Simulation summary

According to AM05, FeNaCs2Cl6 in I4/mmm has a calculated width of the largest electronic gap close to E_F of 0.689 eV and a calculated E_LUMO − E_HOMO of 0.689 eV. In experiments on FeNaCs2Cl6 (Fm-3m), the optical gap is 2.48 eV (at 90 K, by optical absorption, on a single crystal).
At the Hartree-Fock level, Sn3GeSi2 in I-4m2 shows a calculated width of the largest electronic gap close to E_F of 6.112 eV and a calculated E_LUMO − E_HOMO of 6.112 eV.
At the r²SCAN0+SOC level, a Se dopant on an O site (SeO) (site 3 of 3) in double perovskite PtZnLa2O6 (1 out of 24) shows a calculated width of the largest electronic gap close to E_F of 3.945 eV and a calculated E_LUMO − E_HOMO of 3.945 eV.
According to HSE12, an Al dopant on a B site (AlB) in BaB2GeO6 in R-3 (Al doping level: 25%) has a calculated width of the largest electronic gap close to E_F of 5.745 eV and a calculated E_LUMO − E_HOMO of 5.745 eV.